* barium nickel niobate in P-3m1: r2SCAN+U theoretical density 6.51 g/cc, E_hull (compound itself excluded from the hull) -48 meV per atom [expt.: density = 6.554 g/cm³ (1:2 ordered hexagonal perovskite, theoretical density from lattice parameters)]
* Mg4S3Br2 in P-3m1: DFT-HSE06 calculated smallest direct band-gap energy Eg,dir 4.92 eV
* strontium oxide in P3m1: DFT-r2SCAN atomic volume 19.1 Å³/atom [expt.: SrO (Fm-3m): volume = 14.99 Å³/atom (diffraction)]
* NaAlSnO4 in P-6: DFT-r2SCAN net magnetic moment μ 0.00 μB per atom
* CaCu4MgO8 in I-4: DFT-r2SCAN calculated Eg 0.91 eV
* AlP3O9 in R-3: r2SCAN+rVV10 net magnetic moment μ 0.00 μB per atom
* Ca3InP3 in Pnma: GW (G₀W₀@r2SCAN) calculated Eg 2.02 eV
* Mg2Ag in P-62m: DFT-PBE net magnetic moment μ 0.00 μB per atom
* K2Li4Te3 in Pnma: DFT-r2SCAN clamped-ion permittivity ε∞ computed with the r2SCAN functional 4.27
* KFe2GeAs in I4mm: DFT-r2SCAN atomic volume 21.8 Å³/atom
* Cu2PdCl4 in C2/m: HSEsol calculated smallest direct band-gap energy Eg,dir 1.71 eV, theoretical density 4.31 g/cc, E_hull (compound itself excluded from the hull) 16 meV per atom
* Mn2O3(OH) in Pc: r2SCAN+U incompressibility 176 GPa
* Rb2AuBi in Cmcm: r2SCAN+rVV10 modulus of elasticity in shear 6 GPa, E-modulus 16 GPa
* GdS in Fm-3m: DFT-r2SCAN E_form -2.27 eV per atom [expt.: formation enthalpy = -440 kJ/mol (298 K, solution calorimetry)]
* Pb2CdF6 in P-62m: DFT-r2SCAN clamped-ion permittivity ε∞ computed with the r2SCAN functional 3.52
* Rb2Na3TlO4 in P21/m: DFT-r2SCAN atomic volume 17.8 Å³/atom